First-principles data

PET-OMAD-S+D3(BJ) (machine-learned potential) gives GeHf<sub>5</sub>N<sub>8</sub> (Pm, No. 6) (remark: without LO-TO splitting) a top zone-centre optical mode of 886 cm⁻¹.
MACE-MPA-0 (machine-learned potential) predicts that Fe<sub>2</sub>PtNi (Pmmm, No. 47) ((010)-plane biaxial strain: +1.6%) has an energy relative to the unstrained structure of 4.007 meV atom⁻¹ and an average in-plane stress (σ<sub>xx</sub> + σ<sub>yy</sub>)/2 (tensile > 0) of 3.081 GPa.
PET-OMat-S (machine-learned potential) predicts that α-quartz GeO<sub>2</sub> (P3<sub>2</sub>21, No. 154) ((0001)-plane biaxial strain: +1.2%) has a volume of 14.6 Å3/atom. When unstrained GeO2 (P3221) is measured, the volume is 13.53 Å³/atom (diffraction).
r2SCAN meta-GGA gives SnSiGe2 (Pmm2) a volume of 24.9 Å3/atom.
DFT (PBEsol) predicts that MnPdF<sub>4</sub> (Cmmm, No. 65) ((110)-layered antiferromagnetic order) has a volume of 13.2 Å3/atom.
HSE06 hybrid DFT predicts that ordered MoS<sub>1.5</sub>Te<sub>0.5</sub> (P3m1, No. 156) ([11-20] axis strained uniaxially by -1%) has a calculated E<sub>g</sub>^dir of 1.200 eV.
PET-OMAD-S (machine-learned potential) gives Nb<sub>2</sub>V<sub>2</sub>CN<sub>3</sub> (Cm, No. 8) ([001] axis strained uniaxially by -1%) an energy relative to the unstrained structure of 1.072 meV atom⁻¹ and a uniaxial stress (tension positive) of -3.586 GPa.
DFT-LDA gives ordered MoSe<sub>0.5</sub>Te<sub>1.5</sub> (P-6m2, No. 187) ((0001)-plane biaxial strain: -1%) (remark: doubtful: the k-points may have missed a band edge, or a crossing of bands) an electron effective mass of 0.59 m_e.